Calculated properties

MACE-MPA-0 (machine-learned potential) gives rutile NbO2 in P42/mnm a bulk modulus K of 230 GPa. Measurements on NbO2 (distorted rutile (alpha), I41/a) find a bulk modulus of 236 GPa (single crystal, ultrasonic measurements). PET-OMat-S+D3(BJ) (machine-learned potential) predicts that InGaS2 in P-6m2 has a bulk modulus K of 33 GPa. DFT-PBE predicts that wurtzite CdTe in P6_3mc, hexagonal has a bulk modulus K of 35 GPa. As measured, CdTe (zincblende, F-43m) has a bulk modulus of 42 GPa. PBE+D3(BJ) gives rock-salt InTe a bulk modulus K of 47 GPa. Measurements on it find a bulk modulus of 69.7 GPa (6-coordinate). MACE-MPA-0 (machine-learned potential) gives cubic calcium barium oxide (Ca3BaO) in Pm-3m, cubic a bulk modulus K of 26 GPa. PET-MAD-S 1.6 (machine-learned potential) predicts that orthorhombic intermetallic Ti2W5 in Fmmm, orthorhombic has a bulk modulus K of 193 GPa. SevenNet-l3i5+D3(BJ) (machine-learned potential) predicts that rhombohedral KLiSbNbO6 in R3, rhombohedral has a bulk modulus K of 124 GPa. DFT (LDA) predicts that trigonal titanium sulfide (TiS2) in P-3m1, trigonal has a bulk modulus K of 56 GPa. Experiment gives it a bulk modulus of 45.9 GPa (by x-ray diffraction under pressure). MACE-MPA-0 (machine-learned potential) gives orthorhombic scandium aluminum nitride (Sc2AlN3) in Immm, orthorhombic a bulk modulus K of 219 GPa. revPBE gives B2 RuTi a bulk modulus K of 208 GPa. DFT-PBEsol predicts that cubic GeS in Fm-3m, cubic has a bulk modulus K of 72 GPa. In the lab, GeS (alpha-SnS type, Pnma) shows a bulk modulus of 40.7 GPa. MACE-MPA-0 (machine-learned potential) predicts that orthorhombic intermetallic Ta3Nb3Sn2 in Pmm2, orthorhombic has a bulk modulus K of 158 GPa.